Calculated properties

MgFeF4 (Cmmm, no. 65) by PBEsol (remark: without LO-TO splitting) => highest zone-center phonon frequency 508 cm-1
Zn2SO (P4/mmm) by revPBE (remark: without LO-TO splitting) => highest zone-center phonon frequency 365 cm-1
Pb4SnSe5 (I4/mmm) by PBEsol (remark: without LO-TO splitting) => highest zone-center phonon frequency 144 cm-1; vs experiment: Pb0.8Sn0.2Se (alloy, Fm-3m): highest zone-centre phonon 49 cm⁻¹ (film, 300 K, infrared reflectance)
MoRu2Al (Fm-3m, no. 225) by PET-OMat-S (machine-learned potential) (remark: without LO-TO splitting) => highest zone-center phonon frequency 300 cm-1